| formula | symmetry | case | lab value | functional | mean atomic volume [A^3/atom] |
|---|---|---|---|---|---|
| Sc6O | P-31m | at 1.5 GPa | - | GGA-PBEsol | 19.7 |
| ScZr3N | Pm-3m | - | - | HSE | 18.9 |
| A15 V3Pt | Pm-3n | +1.5% [110] uniaxial strain | unstrained V3Pt (Pm-3n): volume 13.95 Å³/atom (diffraction) | r²SCAN+SOC | 13.7 |
| La3Y3Hg3Mg2Al | Imm2 | - | - | HSE | 28.1 |
| ThOsH6 | R-3m | +2% biaxial strain in the (10-10) plane | - | MS-B86bl | 8.8 |
| LiScNiSi | F-43m | -1.2% (001) biaxial strain | - | HSE | 12.9 |
| HfTe2S | P21/m | - | - | r²SCAN+D3(BJ)-ATM | 25.6 |
| V4SnO2Se | P-6m2 | - | - | GGA-PBEsol | 12.7 |
| TaMoN | P4/nmm | - | volume 12.34 Å³/atom (diffraction) | r²SCAN | 12.3 |
| B2 WMo | Pm-3m | - | - | r²SCAN | 15.8 |
| Mg6GeO8 | Fm-3m | - | - | r²SCAN | 9.8 |
| W2N | P63/mmc | - | - | r²SCAN+SOC | 12.1 |
| In2GaAl2N5 | R3m | +1% [1-100] uniaxial strain | - | r²SCAN | 12.7 |
| CaYCu4 | F-43m | - | - | HSE | 17.8 |
| Zn3CdAs4P4 | P1 | - | - | r²SCAN | 20.9 |
| WCuAl2 | P4/mmm | - | - | GGA-PBEsol | 13.9 |
| Cr4In | I4/m | - | - | vdW-DF3-opt1 | 12.9 |
| ZnInAl3 | Cm | - | - | BEEF-vdW | 20.0 |
| YCuSnSe3 | Ama2 | - | - | BEEF-vdW | 25.4 |
| CdZn3S4 | Amm2 | - | - | PET-MAD-S 1.6 (machine-learned potential) | 21.0 |
| YPd6Zn | P4/mmm | - | - | AM05 | 15.5 |
| TaAuZn4 | P6/mmm | - | - | LDA | 14.4 |
| Nb2TiMo | Cmm2 | - | - | rev-vdW-DF2 | 16.9 |
| Ca2RhNi2 | Immm | - | - | r²SCAN+rVV10 | 18.1 |